Simulation summary

Ga<sub>5</sub>PAs<sub>3</sub>Sb (R3m)
functional: r2SCAN0
calculated band gap: 1.4 eV

SrNi<sub>2</sub>As<sub>2</sub> (strontium nickel arsenide) (I4/mmm), +3% equibiaxial strain in (100)
functional: optB88-vdW
calculated band gap: 0.0 eV
measured: unstrained SrNi2As2 (I4/mmm): band gap 0 eV (a metal, no gap)